Simulation summary

Calculations on a (101) slab of BaGd2PdO5 in P4/mbm, No. 127 (4.4 Å film) with HSE06 yield an IP of 4.72 eV. Calculations on a (010) slab of K2CaSn2S4 in C2/m, No. 12 (4.0 Å film) with r2SCAN+rVV10 yield an IP of 4.70 eV. With PBEsol, we obtain for a neutral Pt-on-Sn antisite (Pt(Sn)) in Pt4Sn in C2/c, No. 15 (30-atom cell, Pt-rich) an E_f of 0.66 eV. Calculations on Pb substituting for Li (Pb(Li)) in LiNb3O8 in Cm, No. 8 (1 in 4) with r2SCAN (remark: doubtful: the moment doesn't fit the electron count, so bands are partly filled on this k-mesh) yield a net μ_spin per cell of 0.625 μB and a highest spin moment of any atom of 0.111 μB. Calculations on In substituting for Ge (In(Ge)) (site 1 of 3) in ordered Sn0.125Ge0.875 in R3, No. 146 (1 in 28) with SevenNet-0 (machine-learned potential) yield a ΔE_sub of 0.32 eV. With HISS, we obtain for a (10-11) slab of Cs2Sb2Al2O7 in P-3m1, No. 164 (8.7 Å film) a theoretical lowest direct band-gap energy E_dir of 3.511 eV. With PBEsol, we obtain for Ti2NiPd3Si2Ge2 in C2, No. 5 an atomic volume of 14.9 Å³ per atom. With PBEsol, we obtain for a (010) slab of Ga2AlPAs2 in Imm2, No. 44 (11.9 Å film) a γ_surf of 0.67 J/m2. With r2SCAN+rVV10, we obtain for CrCo3 in P4/mmm, No. 123 a mean density of states in a window of roughly ±0.4 eV centred on EF of 0.910 states/eV per atom, a spin polarisation of the electronic states near the Fermi level of -25.82 % and a highest spin moment of any atom of 1.926 μB. Calculations on a (100) slab of KAgF5 (about 13 Å thick (on the ordered crystal's own axes)) with r2SCAN yield a mean density of states in a window of roughly ±0.2 eV centred on EF of 0.068 states/eV per atom. With HSE06, we obtain for a (001) slab of Y3Ag8 (about 11 Å thick ({210} on the underlying cubic axes)) a theoretical band gap Eg of 0.00 eV. Calculations on a (11-20) slab of BaYZn2Ge2 in P-3m1, No. 164 (8.5 Å film) with optPBE-vdW (remark: doubtful: it includes the strain energy of another functional's geometry) yield a γ_surf of 0.91 J/m2. With LDA, we obtain for a freestanding sheet of RuInI6 in C2, No. 5 (2 layers) a highest spin moment of any atom of 0.648 μB. With PBEsol, we obtain for Mg4GaPb in P4/mmm, No. 123 a bulk elastic modulus of 41 GPa. Calculations on Pt2Ni4Al5Ga in Imm2, No. 44 (middle pair) with HSE06 (remark: doubtful: it includes the strain energy of another functional's geometry) yield a pair interaction energy (negative = attractive) of 0.174 eV. With HSEsol, we obtain for Hf2TiNi4Ge4 in Immm, No. 71 a mean density of states in a window of roughly ±0.4 eV centred on EF of 0.266 states/eV per atom. Calculations on neutral interstitial Si (Si(i)) in KAlSiO4 in I-4, No. 82 (28-atom cell) with TASK yield a theoretical max. energy gap near EF of 2.703 eV and a theoretical energy gap between occupied and unoccupied states of 2.318 eV. With PBEsol, we obtain for Ca2BiS in R-3m, No. 166 an atomic volume of 26.8 Å³ per atom. Calculations on a (001) slab of orthorhombic perovskite NaOsO3 (10.6 Å film) with HSE06 yield a theoretical band gap Eg of 0.00 eV. As measured, bulk NaOsO3 (Pnma) has a band gap of 0.1 eV (extrapolated to 0 K, by optical conductivity). Calculations on Hf substituting for Nb (Hf(Nb)) in Ti4NbAl11 in P4mm, No. 99 (1 in 4) with r2SCAN yield a ΔE_sub of 0.26 eV. With r2SCAN, we obtain for YGa4ScN6 in C2/m, No. 12 an atomic volume of 10.7 Å³ per atom. Calculations on a neutral vacancy on the W sublattice (V(W)) (site 2 of 3) in W3MoSeTe7 in P3m1, No. 156 (36-atom cell) with PBEsol (remark: doubtful) yield a net μ_spin per cell of 0.301 μB and a highest spin moment of any atom of 0.122 μB. With SevenNet-0 (machine-learned potential), we obtain for RuPdO4 in Cmmm, No. 65 (remark: without LO-TO splitting) a highest optical phonon frequency at Γ of 607 1/cm. With HSE06, we obtain for Si substituting for Ge (Si(Ge)) in GdNiAl4Ge2 in R-3m, No. 166 (1 in 8) (remark: doubtful: it includes the strain energy of another functional's geometry) a ΔE_sub of 0.23 eV.